Computed values

We ran PET-MAD-S 1.6 (machine-learned potential) on the TiNbC₂ (11-20) surface (R-3m, no. 166) (9.3 Å thin film) and found that its surface formation energy is 3.71 J/m². We ran r²SCAN+SOC on the (110) surface of ThS (Fm-3m) (8.0 Å film) (remark: doubtful) and found that its mean density of states in a window of roughly ±0.2 eV centred on E_F is 1.118 states/eV per atom. When the Nb₅Te₄ (001) surface (I4/m, no. 87) (7.3 Å thin film) is calculated with PBEsol, the mean nearest-neighbour distance is 2.752 angstrom, the film thickness measured between the outermost atomic centers is 5.931 angstrom and the minimum nearest-neighbour distance is 2.725 angstrom. When Ga substituting for Cd in CdSnF₆ (R-3, no. 148) (1 of 4 replaced) is calculated with PBEsol, the energy of substitution is 0.14 eV. When the (10-11) surface of corundum-type Ti2O3 (R-3c) (4.2 Å film) is calculated with BLYP, the calculated band gap E_g is 0.33 eV. Measurements on bulk Ti2O3 (corundum, R-3c) find a band gap of 0.2 eV (approximate, semiconducting phase below 390 K). We ran r²SCAN on B substituting for C in Hf₂CSi (Imm2, no. 44) (1 of 8 replaced) and found that its a-axis lattice constant is 3.126 angstrom, its b-axis length is 7.554 angstrom, its lattice constant c is 4.960 angstrom, its mean distance between the dopant and its 2 nearest neighbours is 2.076 angstrom and its change in cell volume per atom is 0.821 %. When SiAsPO₇ (P2₁, no. 4) is calculated with MACE-MPA-0 (machine-learned potential), the modulus of rigidity (Hill average) is 82.61 GPa, the aggregate Young's modulus Y (VRH) is 205.8 GPa, the largest normal-mode wavenumber at the simulation cell's Brillouin-zone center is 1136 1/cm, the E_mix (ref. SiP₂O₇ and SiAs₂O₇, both P21/c) is 3.433 meV atom⁻¹, the polycrystalline Poisson's ratio ν (Hill average) is 0.246 and the isotropic aggregate V_P is 7.955 km/s. We ran r²SCAN+D3(BJ) on NaCl-type NaH and found that its isotropic aggregate V_P is 6.218 km/s, its polycrystalline shear wave velocity is 3.974 km/s and its elastic-constant Debye temperature T_D is 547.8 K. When a (001) film of MgCuAl2 (about 11 Å thick, with In for the outermost Al) is calculated with r²SCAN+D4, the E_vac − E_F is 4.33 eV. We ran PET-MAD-S 1.6 (machine-learned potential) on the TiMoN₂ (10-10) surface (P-3m1, no. 164) (9.8 Å thin film) and found that its surface formation energy is 1.92 J/m². When a (110)-oriented surface of stishovite (SiO₂) (P4₂/mnm, no. 136) (15.0 Å thin film) is calculated with LDA (remark: doubtful: it includes the strain energy of another functional's geometry), the surface formation energy is 1.61 J/m². In experiments on SiO2 (phase not stated), the mean surface energy is 0.287 J/m² (surface free energy in vacuo). We ran vdW-DF-cx on the omega-phase Zr (0001) surface (14.5 Å thin film) and found that its calculated band gap E_g is 0.00 eV. As measured, bulk Zr (ω, P6/mmm) has a band gap of 0 eV (a metal, no gap). We ran PBE+D3(BJ) on CdGeCl₆ (R3, no. 146) and found that its second-order elastic constant C33 is 19.08 GPa, its second-order elastic constant C44 is 4.28 GPa and its polycrystalline Poisson's ratio ν (Hill average) is 0.294. We ran PBEsol on Sn₆Al₂Si₁₃Ge₂₁ (P1, no. 1) (pair in the far arrangement) and found that its pair interaction energy E_int (negative values indicate attraction) is 0.243 eV. When H substituting for O in alpha-Al₂O₃ (R-3c, no. 167) (1 of 24 replaced) is calculated with r²SCAN (remark: doubtful: it includes the strain energy of another functional's geometry), the energy of substitution is 8.66 eV. When the Mn₂CoO₃ (001) surface (Immm, no. 71) (17.8 Å thin film) is calculated with PBE, the net spin moment is 1.95 μB/atom. When Y substituting for Sr in SrZrB4C4 (P4/m) (1 in 4) is calculated with SevenNet-l3i5 (machine-learned potential), the energy of substitution is -1.46 eV. When the (11-20) surface of InGaPAs (R3m) (4.0 Å film) is calculated with HSE06, the E_vac − E_VBM is 5.76 eV. We ran r²SCAN on a neutral Se antisite on the As site in Tl₃AsSe₃ (R3m, no. 160) (supercell of 28 atoms) and found that its mean outward displacement of first-shell atoms from the defect site is 0.137 angstrom and its largest displacement magnitude among host-lattice atoms is 0.183 angstrom. We ran LDA on bcc Cr and found that its mean density of states in a window of roughly ±0.2 eV centred on E_F is 0.688 states/eV per atom and its ⟨v_F⟩ is 5.430 10⁵ m/s. We ran PBE on ZnBi (Pbca) and found that its volume per atom is 28.3 Å³/atom. As measured, ZnBi (P63mc) has a volume of 33.44 Å³/atom (diffraction). We ran PBEsol on Zr₃Ru₂WSi₃ (Amm2, no. 38) and found that its calculated band gap E_g is 0.00 eV. When a neutral As vacancy (site 1 of 3) in B2NAs (Pm) (24-atom cell, from the pure elements) is calculated with PBEsol, the formation enthalpy is 2.51 eV. When a sheet of Bi2Te3 is calculated with TPSS, the E_vac − E_VBM is 5.48 eV. When the MgCdZnO₃ (010) surface (Cm, no. 8) (5.0 Å thin film) is calculated with r²SCAN+D3(BJ) (remark: doubtful: it includes the strain energy of another functional's geometry), the surface formation energy is 1.34 J/m². We ran PBE on the YAg₂ (100) surface (I4/mmm, no. 139) (3.6 Å thin film) and found that its E_vac − E_F is 3.39 eV. When the YF₃ (010) surface (Pnma, no. 62) (6.9 Å thin film) is calculated with PBE, the E_vac − E_VBM is 9.11 eV. We ran LDA on a neutral vacancy on the Al sublattice (site 3 of 6) in InAl₆P₇ (Cm, no. 8) (42-atom host supercell, chemical potentials taken from the elemental phases) (remark: doubtful: it includes the strain energy of another functional's geometry) and found that its formation enthalpy is 5.35 eV. When the (11-20) surface of Sn2SiGe3 (P3m1) (4.2 Å film, hydrogen-capped) is calculated with r²SCAN, the calculated band gap E_g is 2.03 eV. We ran PBE on the (010) surface of WNbO4 (Cmmm) (7.0 Å film) and found that its E_vac − E_F is 5.37 eV. When TaNbAsP (Imm2) is calculated with PBEsol (remark: without LO-TO splitting), the highest optical phonon frequency at Γ is 383 1/cm. When MnP-type PdSi is calculated with PBEsol, the formation energy is -0.63 eV per atom. In the lab, it shows a formation enthalpy of -54 kJ/mol.